First-principles data

Calculations on rock-salt magnesium sulfide (+2% (001) biaxial strain, out-of-plane dimension fixed) with PBE+D3(BJ) (remark: doubtful) yield a harmonic mean of the directional hole effective masses of 0.497 mₑ.

With DFT (LDA), we obtain for zinc silicon nitride (R3m, rhombohedral) a harmonic mean of the directional hole effective masses of 0.619 mₑ.

Calculations on rock-salt strontium sulfide ((111) plane strained biaxially by +1.5%) with DFT (r2SCAN) yield a volume per atom of 28.2 Å³ per atom. Measurements on unstrained SrS (Fm-3m) find a volume of 27.27 Å³/atom (diffraction).

Calculations on HfTiB2 (P4/mmm, tetragonal) (using the HfTiC2 cell parameters) with DFT (PBEsol) yield a basal-plane ρλ of 6.210 10⁻¹⁶ Ω m² and a ρλ along the c-axis of 6.161 10⁻¹⁶ Ω m².

With DFT (PBEsol), we obtain for Hf2CN (P4/mmm, tetragonal) a volume per atom of 11.8 Å³ per atom.

Calculations on NiAs-type NiBi (P63/mmc) with r2SCAN+rVV10 yield a mean density of states in a window of roughly ±0.2 eV centred on EF of 0.595 states/eV per atom and an average Fermi velocity of 6.330 10⁵ m/s.

With PET-OMAD-S (machine-learned potential), we obtain for NaHF2 (I4/mcm) a GH of 19.10 GPa, a VRH-averaged elastic modulus E of 48.93 GPa, a stiffness matrix element C11 of 74.73 GPa, a stiffness matrix element C12 of 40.52 GPa, a stiffness matrix element C13 of 13.47 GPa and a stiffness matrix element C33 of 60.34 GPa.

With PET-OMAD-S (machine-learned potential), we obtain for alpha-titanium a stiffness matrix element C44 of 41.94 GPa, a Hill-averaged Poisson ratio of 0.309, a polycrystalline longitudinal sound velocity of 6.020 km s⁻¹, an aggregate shear-wave velocity VS of 3.168 km s⁻¹ and a Debye temperature (elastic) of 412.5 K. As measured, it has a C44 of 46.7 GPa (single crystal, 300 K), a Poisson's ratio of 0.34 (>99% purity), a longitudinal speed of sound of 6.263 km/s, a transverse speed of sound of 3.125 km/s (polycrystal, 295 K) and a Debye temperature of 420 K (low-temperature value).

Calculations on zinc-blende CdS (F-43m) with Stillinger-Weber (force field) yield a volume per atom of 24.8 Å³ per atom. In experiments on CdS (F-43m), the volume is 24.81 Å³/atom (diffraction).

Calculations on LiC (Immm) (at 8 GPa) with DFT (LDA) yield a theoretical lowest direct bandgap of 2.838 eV.

Calculations on zinc-blende ZnS ((001) plane strained biaxially by +1%) with DFT (PBEsol) yield a bulk modulus B0 of 78 GPa. Measurements on unstrained ZnS (zincblende, F-43m) find a bulk modulus of 76.37 GPa.

With DFT (r2SCAN), we obtain for rock-salt hafnium carbide a mean density of states in a window of roughly ±0.2 eV centred on EF of 0.121 states/eV per atom, a polarization-averaged intraband plasma energy of 3.673 eV and a ⟨ρλ⟩ (orientational average) of 27.93 10⁻¹⁶ Ω m².